DFT results

## Cr2AlNbS6 (R3, #146)
DFT-PBEsol results
net spin moment: 0.40 Bohr magnetons per atom

## NbWV2O8 (Cmm2, #35), (100)-plane biaxial strain: +2.4%, cell clamped out of plane
DFT-PBE results
net spin moment: 0.35 Bohr magnetons per atom

## Ni4MnFe3 (I4/mmm, #139)
WC results
net spin moment: 1.67 Bohr magnetons per atom

## RuH3 (R-3c, #167), at 12 GPa
DFT (LDA) results
net spin moment: 0.00 Bohr magnetons per atom

## Na4Li2FeO4 (P42/nmc, #137)
DFT-r2SCAN results
net spin moment: 0.36 Bohr magnetons per atom

## epsilon-Fe3N, biaxially strained by +2% in the (11-20) plane
DFT-PBEsol results
net spin moment: 1.47 Bohr magnetons per atom
experimental value: unstrained Fe3N (P6322): saturation moment per atom 1.5 μB (spontaneous magnetisation)

## NaAg2CrF6 (P21/c, #14)
PBE+U results
net spin moment: 0.30 Bohr magnetons per atom

## NiWO4 (P2/c), spins ferromagnetic
mBJ results
net spin moment: 0.33 Bohr magnetons per atom

## FePtPdNi (P2/m), +1.5% uniaxial strain along [100]
DFT (LDA) results
net spin moment: 1.06 Bohr magnetons per atom

## corundum V2O3, +4.5% shear, axes [0001] and [1-100]
DFT (LDA) results
net spin moment: 0.42 Bohr magnetons per atom

## CrMoN2 (P4/mmm, #123)
DFT-PBE results
remark: doubtful
net spin moment: 0.44 Bohr magnetons per atom

## NaCrSe2 (R-3m, #166), uniaxial strain ε = +1.5% along [1-100]
DFT-r2SCAN results
net spin moment: 0.75 Bohr magnetons per atom
experimental value: unstrained NaCrSe2 (R-3m): saturation moment per atom 0.75 μB (single crystal, in a saturating field, 2 K, SQUID magnetometry)

## TaVSn2S6TeSe (P3m1), +2.4% biaxial strain in the (0001) plane, other dimensions held
DFT-r2SCAN results
net spin moment: 0.15 Bohr magnetons per atom

## Ru2Co3Ni3 (P4mm, #99), in the unit cell of Fe2Co3Ni3
DFT-PBE results
net spin moment: 0.51 Bohr magnetons per atom

## Cs2CuF6 (Fm-3m), -1% uniaxial strain along [111]
DFT-PBE results
net spin moment: 0.11 Bohr magnetons per atom

## MgAgAs-type HoAuSn, biaxially strained by +1% in the (001) plane
DFT-PBEsol results
net spin moment: 1.23 Bohr magnetons per atom

## Co2Ni2Cu (R3m, #160), (0001)-plane biaxial strain: +1.5%, cell clamped out of plane
DFT-PBE results
net spin moment: 0.87 Bohr magnetons per atom

## Mn4HgPb (P-6m2, #187)
revTPSS results
net spin moment: 0.04 Bohr magnetons per atom

## LiCoAlF6 (P-31c, #163)
DFT-r2SCAN results
net spin moment: 0.00 Bohr magnetons per atom

## Fe3PtNi8 (C2/m)
WC results
net spin moment: 1.18 Bohr magnetons per atom

## Mn3NiAs (P4/mmm, #123)
DFT-PBEsol results
remark: not the ground state
net spin moment: 2.14 Bohr magnetons per atom

## Co2Si (Pnnm, #58), in the unit cell of Pd2Si
DFT-PBEsol results
net spin moment: 0.72 Bohr magnetons per atom

## CoNiI4 (C2/m, #12), biaxially strained by +1% in the (100) plane
vdW-DF-C09 results
net spin moment: 0.49 Bohr magnetons per atom

## Sr2RuNbO6 (I4/m, #87), ε = -3% along [110], all other strain components zero
DFT-PBEsol results
net spin moment: 0.10 Bohr magnetons per atom

## Hf2ZrCr2N5 (R3m, #160), biaxially strained by +1% in the (0001) plane
DFT-PBEsol results
net spin moment: 0.47 Bohr magnetons per atom

## FeCl2 (R-3m, #166)
rev-vdW-DF2 results
net spin moment: 1.33 Bohr magnetons per atom
experimental value: saturation moment per atom 1.467 μB (single crystal, in a saturating field, 4.2 K, saturation magnetisation above the metamagnetic transition)

## LiV2F7 (C2/c, #15)
PBE+U results
net spin moment: 0.40 Bohr magnetons per atom

## FeSe (P63/mmc, #194), uniaxial strain ε = -0.75% along [1-100]
DFT-PBEsol results
net spin moment: 0.89 Bohr magnetons per atom

## InVCSn (P3m1), at 0.5 GPa
DFT-r2SCAN results
net spin moment: 0.44 Bohr magnetons per atom

## Ba2CuS3 (P-6, #174), in the unit cell of Ba2CuSe3
DFT-PBEsol results
net spin moment: 0.16 Bohr magnetons per atom

## elpasolite K2NaCrF6
PBE+U results
net spin moment: 0.30 Bohr magnetons per atom

## CoNiIn (P3m1, #156), biaxially strained by +3% in the (0001) plane
DFT (LDA) results
net spin moment: 0.38 Bohr magnetons per atom